Computed values

| Crystal | Symmetry | Case | Functional | Remark | Result | expt. |
|---|---|---|---|---|---|---|
| ilmenite-type SnCaO3 | - | - | HSE | - | calculated least direct gap 4.90 eV; calculated band gap with spin-orbit coupling 4.62 eV | band gap 4.4 eV (powder, optical absorption) |
| barite (BaSO4) | - | - | r²SCAN | - | highest vibration at Γ, without the longitudinal shift 1234 cm⁻¹; share of the strongest infrared line between 770 and 1250 cm⁻¹ in the strength of all 26 %; strength of the strongest infrared line between 770 and 1250 cm⁻¹ 852 km/mol per formula unit; strength per volume of all the infrared lines between 770 and 1250 cm⁻¹ 28.93 km/mol per Å³ | highest zone-centre phonon 1167 cm⁻¹ (Raman) |
| Ti4CN | Imma, #74 | - | r2SCAN+rVV10 | the magnetic order is undecided | largest atomic moment 0.07 μB; magnetisation 0.07 T; size of the spin polarisation at Fermi level 20 %; lead of parallel spins over the best other order 2 meV per magnetic atom | - |
| Sr6CdSnB6O18 | R-3, #148 | - | r2SCANh | - | formation energy -2.84 eV/atom | - |
| SrCdTl | C2/m | - | r²SCAN | - | magnetic moment 0.00 μB/atom | - |
| ZnMgS2 | I-42d, #122 | temperature: 600, bands: hse06, carriers: holes, doping: 19 | AMSET without the carriers' screening of phonons (r2SCAN's bands fitted to HSE06's, with spin-orbit coupling) | - | mobility of holes at 600 K by AMSET 5 cm²/(V s); mobility of holes at 600 K by AMSET along the second-best axis 5 cm²/(V s); share of polar phonons in the pure crystal's scattering of holes at 600 K 92 %; rate at which polar phonons scatter holes in the pure crystal at 600 K 268.7 per ps; mobility with 10¹⁹ holes per cm³ at 600 K by AMSET 4 cm²/(V s); conductivity with 10¹⁹ holes per cm³ at 600 K by AMSET 7 S/cm | - |
| GaInAg2Te4 | I-4, #82 | - | HSE | - | calculated band gap 1.08 eV | AgGa0.5In0.5Te2 (alloy, I-42d): band gap 1.16 eV (film, 295 K, optical absorption edge) |
| Zn2RaO3 | Immm, #71 | - | r²SCAN | - | lattice thermal conductivity along a at 300 K by the Boltzmann equation in r2SCAN 3.52 W/(m K); lattice thermal conductivity along b at 300 K by the Boltzmann equation in r2SCAN 3.04 W/(m K); lattice thermal conductivity along c at 300 K by the Boltzmann equation in r2SCAN 2.89 W/(m K); free path beyond which half of the heat is carried at 300 K by the Boltzmann equation in r2SCAN 13.5 nm; mean lattice thermal conductivity with one isotope of each element at 300 K by the Boltzmann equation in r2SCAN 3.16 W/(m K); share of the heat-carrying phonons' scattering that is by four-phonon collisions at 300 K by the Boltzmann equation in r2SCAN 9.5 % | - |